Computed values

With DFT (LDA), we obtain for Zn2C (Fm-3m) a longitudinal acoustic velocity (polycrystalline average) of 6.297 km s⁻¹, a polycrystalline shear wave velocity of 3.562 km s⁻¹ and a Debye temperature derived from elastic moduli of 533.6 K.

Calculations on MnIr2Co (P4/mmm) with DFT (PBEsol) yield a longitudinal acoustic velocity (polycrystalline average) of 5.786 km s⁻¹, a polycrystalline shear wave velocity of 3.404 km s⁻¹ and a Debye temperature derived from elastic moduli of 484.9 K.

Calculations on rock-salt PbSe with r2SCAN+rVV10 yield a longitudinal acoustic velocity (polycrystalline average) of 3.403 km s⁻¹, a polycrystalline shear wave velocity of 1.929 km s⁻¹ and a Debye temperature derived from elastic moduli of 208.0 K. In the lab, it shows a longitudinal speed of sound of 3200 m/s (300 K, ultrasonic pulse-echo), a transverse speed of sound of 1750 m/s (300 K, ultrasonic pulse-echo) and a Debye temperature of 138 K (cubic, single crystal).

Calculations on TaFe4Zn (F-43m) with MACE-MPA-0 (machine-learned potential) yield a longitudinal acoustic velocity (polycrystalline average) of 5.398 km s⁻¹, a polycrystalline shear wave velocity of 2.849 km s⁻¹ and a Debye temperature derived from elastic moduli of 404.5 K.

Calculations on NbCoSi (F-43m) with DFT (LDA) yield a longitudinal acoustic velocity (polycrystalline average) of 7.332 km s⁻¹, a polycrystalline shear wave velocity of 4.113 km s⁻¹ and a Debye temperature derived from elastic moduli of 563.9 K.

Calculations on CoPt2NiAl4 (Pmmm) with DFT (PBEsol) yield a longitudinal acoustic velocity (polycrystalline average) of 5.050 km s⁻¹, a polycrystalline shear wave velocity of 2.199 km s⁻¹ and a Debye temperature derived from elastic moduli of 315.0 K.

Calculations on ceria (CeO2) with rev-vdW-DF2 yield a longitudinal acoustic velocity (polycrystalline average) of 6.078 km s⁻¹, a polycrystalline shear wave velocity of 3.055 km s⁻¹ and a Debye temperature derived from elastic moduli of 427.5 K. Experiment gives it a longitudinal speed of sound of 6.357 km/s (cubic fluorite, ceramic, ultrasonic time of flight in Paris-Edinburgh press), a transverse speed of sound of 3.39 km/s (cubic fluorite, ceramic, ultrasonic time of flight in Paris-Edinburgh press) and a Debye temperature of 455 K (polycrystal, calorimetric, T^3 term of the heat capacity below 10 K).

Calculations on C15 ScAl2 with SevenNet-0 (machine-learned potential) yield a longitudinal acoustic velocity (polycrystalline average) of 6.655 km s⁻¹, a polycrystalline shear wave velocity of 3.272 km s⁻¹ and a Debye temperature derived from elastic moduli of 415.9 K.

Calculations on HfFeIrGa (F-43m) with PET-OMat-S (machine-learned potential) yield a longitudinal acoustic velocity (polycrystalline average) of 4.702 km s⁻¹, a polycrystalline shear wave velocity of 2.511 km s⁻¹ and a Debye temperature derived from elastic moduli of 340.0 K.

Calculations on CuCo2Sn (P4/mmm) with DFT (r2SCAN) (remark: doubtful: it relaxed to a cell whose proportions differ from the given one's by over 8%) yield a longitudinal acoustic velocity (polycrystalline average) of 4.921 km s⁻¹, a polycrystalline shear wave velocity of 2.585 km s⁻¹ and a Debye temperature derived from elastic moduli of 361.4 K.

Calculations on FeIr4ZnGa2 (P4/mmm) with DFT (LDA) yield a longitudinal acoustic velocity (polycrystalline average) of 5.007 km s⁻¹, a polycrystalline shear wave velocity of 2.528 km s⁻¹ and a Debye temperature derived from elastic moduli of 357.5 K.

With DFT (r2SCAN), we obtain for FeCoRuGe (P3m1) (3 + 3 superlattice) a longitudinal acoustic velocity (polycrystalline average) of 6.107 km s⁻¹, a polycrystalline shear wave velocity of 3.223 km s⁻¹ and a Debye temperature derived from elastic moduli of 462.3 K.

With SevenNet-0 (machine-learned potential), we obtain for LiIr2Si (Fm-3m) a longitudinal acoustic velocity (polycrystalline average) of 4.712 km s⁻¹, a polycrystalline shear wave velocity of 2.145 km s⁻¹ and a Debye temperature derived from elastic moduli of 311.7 K.

Calculations on HfFeZn2Ag2 (P-4m2) (2 + 2 superlattice) with DFT (PBEsol) yield a longitudinal acoustic velocity (polycrystalline average) of 4.390 km s⁻¹, a polycrystalline shear wave velocity of 2.233 km s⁻¹ and a Debye temperature derived from elastic moduli of 297.6 K.

Calculations on sphalerite ZnSe with PET-MAD-S 1.6 (machine-learned potential) yield a longitudinal acoustic velocity (polycrystalline average) of 4.375 km s⁻¹, a polycrystalline shear wave velocity of 2.397 km s⁻¹ and a Debye temperature derived from elastic moduli of 280.8 K. Experiment gives ZnSe (F-43m) a longitudinal speed of sound of 4.37 km/s, a transverse speed of sound of 2.46 km/s and a Debye temperature of 278 K (sphalerite, 0 K).

With PET-MAD-S 1.6 (machine-learned potential), we obtain for Ca3MgN (Pm-3m) a longitudinal acoustic velocity (polycrystalline average) of 5.969 km s⁻¹, a polycrystalline shear wave velocity of 3.556 km s⁻¹ and a Debye temperature derived from elastic moduli of 401.2 K.